At the HISS level, AlB2-type ZrB2 in P6/mmm (applied [0001]–[1-100] shear of +4.5%) (remark: without LO-TO splitting) shows an ω_max(Γ) of 830 cm⁻¹.
At the DFT-PBEsol level, Cu2ScAlSe4 in I-42m (under biaxial strain of +1% in the (001) plane) (remark: without LO-TO splitting) shows an ω_max(Γ) of 343 cm⁻¹.
At the DFT-HSE06 level, MgAu2SiSe4 in Pmn21 (remark: without LO-TO splitting) shows an ω_max(Γ) of 435 cm⁻¹.
According to HSEsol, NbTaSi2C4 in P3m1 (remark: without LO-TO splitting) has an ω_max(Γ) of 741 cm⁻¹.
According to DFT-PBEsol, HfTaC2 in Pmmn (remark: without LO-TO splitting) has an ω_max(Γ) of 660 cm⁻¹.
At the DFT-HSE06 level, BaNb2O6 in C2/m (-0.8% strain applied along the [001] axis) (remark: without LO-TO splitting) shows an ω_max(Γ) of 877 cm⁻¹.
According to HSE06+D3(BJ), MgThBr6 in C2/m (remark: without LO-TO splitting) has an ω_max(Γ) of 259 cm⁻¹.
According to DFT-HSE06, K2NiF4-type Rb2MgF4 in I4/mmm (remark: without LO-TO splitting) has an ω_max(Γ) of 417 cm⁻¹.
At the DFT-PBEsol level, Ag2LiGaF6 in Fm-3m (remark: without LO-TO splitting) shows an ω_max(Γ) of 555 cm⁻¹.
According to DFT-HSE06, half-Heusler LuPdBi (remark: without LO-TO splitting) has an ω_max(Γ) of 143 cm⁻¹.
According to PET-OMat-S+D3(BJ) (machine-learned potential), AcRhH6 in R-3m (under biaxial strain of -2% in the (0001) plane) (remark: without LO-TO splitting) has an ω_max(Γ) of 1961 cm⁻¹.
At the DFT-PBEsol level, AuCu2AsTe4 in I-42m (remark: without LO-TO splitting) shows an ω_max(Γ) of 192 cm⁻¹.
According to DFT-r2SCAN, NaLi2AlF6 in R-3 (remark: without LO-TO splitting) has an ω_max(Γ) of 605 cm⁻¹.
Experimentally, unstrained PbSe (Fm-3m) has a zone-centre TO phonon of 5.4 meV, or 43.6 cm⁻¹ (far-infrared reflection). According to DFT-r2SCAN, rock-salt PbSe (-3.6% strain applied along the [111] axis) (remark: without LO-TO splitting) has an ω_max(Γ) of 52 cm⁻¹.
According to HSE06+D3, PS in C2/c (remark: without LO-TO splitting) has an ω_max(Γ) of 491 cm⁻¹.
At the PET-OMat-S (machine-learned potential) level, GeSi4C5 in Imm2 (remark: without LO-TO splitting) shows an ω_max(Γ) of 858 cm⁻¹.
According to DFT-HSE06, Cs2Cu2Cl2IBr in Amm2 (+4.5% strain applied along the [001] axis) (remark: without LO-TO splitting) has an ω_max(Γ) of 227 cm⁻¹.
At the PET-MAD-S 1.6 (machine-learned potential) level, Cd7ZnTe8 in P3m1 (remark: without LO-TO splitting) shows an ω_max(Γ) of 184 cm⁻¹.
In experiments on unstrained TaS2 (2H, P63/mmc), the highest zone-centre phonon is 404 cm⁻¹ (single crystal, 300 K, Raman spectroscopy). According to r2SCAN+D3(BJ), 1T-TaS2 (+1.2% strain applied along the [11-20] axis) (remark: without LO-TO splitting) has an ω_max(Γ) of 380 cm⁻¹.
At the DFT-r2SCAN level, InScAl3N5 in R3m (-1.2% uniaxial strain along [0001]) (remark: without LO-TO splitting) shows an ω_max(Γ) of 842 cm⁻¹.
According to SOGGA, Nb3Ta in Fm-3m (remark: without LO-TO splitting) has an ω_max(Γ) of 216 cm⁻¹.
According to DFT-PBEsol, LuAlTa2O8 in Imm2 (remark: without LO-TO splitting) has an ω_max(Γ) of 846 cm⁻¹.
According to PET-OMat-S (machine-learned potential), InAlPSb in P21/m (remark: without LO-TO splitting) has an ω_max(Γ) of 368 cm⁻¹.
According to DFT-r2SCAN, CuZnHgBSe4 in I-4 (remark: without LO-TO splitting) has an ω_max(Γ) of 561 cm⁻¹.